DFT results

With Stillinger-Weber (force field), we obtain for CdZnSSe in P3m1 (-1.6% biaxial strain in the (0001) plane) a volume of 23.3 Å³/atom.
Calculations on Zr3GeO8 in I-42m with PET-OMat-S (machine-learned potential) yield a volume of 11.2 Å³/atom. In the lab, Zr3GeO8 (I-42m) shows a volume of 10.91 Å³/atom (diffraction).
With PET-OMat-S (machine-learned potential), we obtain for Cd1 Mg2 S3 in Cc a volume of 24.1 Å³/atom.
Calculations on Br4 Cl2 In1 Rb1 Sn1 in C2 with HSE06 yield a volume of 38.1 Å³/atom.
Calculations on Ag6 Ca3 In2 Sr1 in Pm with GAM yield a volume of 27.5 Å³/atom.
Calculations on Mo3 Ni1 Ru2 in P$\bar{6}$m2 with OFR2 yield a volume of 14.0 Å³/atom.
With PBEsol, we obtain for Al1 Mo4 Ru3 in P4/mmm a volume of 14.5 Å³/atom.
With PBEsol, we obtain for B5 N3 P2 in Cm a volume of 9.9 Å³/atom.
With PBEsol, we obtain for C2 Co1 Sc1 in Amm2 a volume of 10.2 Å³/atom.
With PBEsol, we obtain for Mg2 Pb2 S1 Se1 Te2 in Amm2 a volume of 28.5 Å³/atom.
Calculations on WRh4 in I4/m with rMS-RPBEl yield a volume of 14.0 Å³/atom.
With HSE06, we obtain for Cu8 Ru1 in I4/mmm (at 6 GPa) a volume of 11.7 Å³/atom.
With r2SCAN, we obtain for CuAl2-type Ta$_{2}$Ni (+3% biaxial strain in the (001) plane) a volume of 16.1 Å³/atom. Measurements on unstrained Ta2Ni (I4/mcm) find a volume of 15.69 Å³/atom (diffraction).
With LAK, we obtain for Sc$_{2}$Se$_{3}$ (scandium sesquiselenide) in Immm (+0.5% uniaxial strain along [010]) a volume of 25.5 Å³/atom.
Calculations on C1 In1 Ti1 V1 in P6$_{3}$mc with LAK yield a volume of 14.6 Å³/atom.
Calculations on Fe4 Mn1 Sc1 in F$\bar{4}$3m with GAM yield a volume of 14.6 Å³/atom.
With PBEsol, we obtain for C15 NbCr$_{2}$ in Fd$\bar{3}$m (+1% biaxial strain in the (001) plane) a volume of 13.6 Å³/atom. When unstrained NbCr2 (Fd-3m) is measured, the volume is 14.13 Å³/atom (diffraction).
Calculations on As1 Ba1 Cs1 in P4/nmm with r2SCAN yield a volume of 46.5 Å³/atom.
Calculations on As2 Pb1 Rb2 in Ibam with r2SCAN yield a volume of 38.5 Å³/atom.
Calculations on Cd2 P3 Pb2 Sb1 in C2 with PBEsol yield a volume of 28.6 Å³/atom.
With r2SCAN, we obtain for SrCaAl2Si2O8F2 in C2 a volume of 11.1 Å³/atom.
Calculations on Al3 Ga1 N4 in P$\bar{4}$3m (at 20 GPa) with PET-OMat-S (machine-learned potential) yield a volume of 10.0 Å³/atom.
With OFR2, we obtain for N2 O1 Ru4 Sn1 in P$\bar{6}$m2 a volume of 12.0 Å³/atom.
Calculations on As1 Cl6 K2 Tl1 in R3 (-0.8% biaxial strain in the (11-20) plane) with HSE06 yield a volume of 32.0 Å³/atom.
Calculations on Ba2 O6 Ta1 Tl1 in Fm$\bar{3}$m with LAK yield a volume of 15.4 Å³/atom.
Calculations on Cu3VS3Se in R3m with HSE06 yield a volume of 20.9 Å³/atom.
With PET-MAD-S 1.6+D3(BJ) (machine-learned potential), we obtain for Mg1 O2 Zn1 in R3m a volume of 11.7 Å³/atom.
With SevenNet-l3i5+D3(BJ) (machine-learned potential), we obtain for In1 S3 Si1 in P$\bar{3}$1m a volume of 21.6 Å³/atom.
With AM05, we obtain for La2 Ni1 Zn1 in Amm2 a volume of 23.5 Å³/atom.
Calculations on Al1 Ga1 Rh2 Y1 in Fmm2 with PBEsol yield a volume of 17.4 Å³/atom.
With PBEsol, we obtain for In2Al4N3P3 in P3m1 a volume of 16.8 Å³/atom.
With rVV10, we obtain for S4 Se4 Sn3 Zr1 in P3m1 a volume of 25.5 Å³/atom.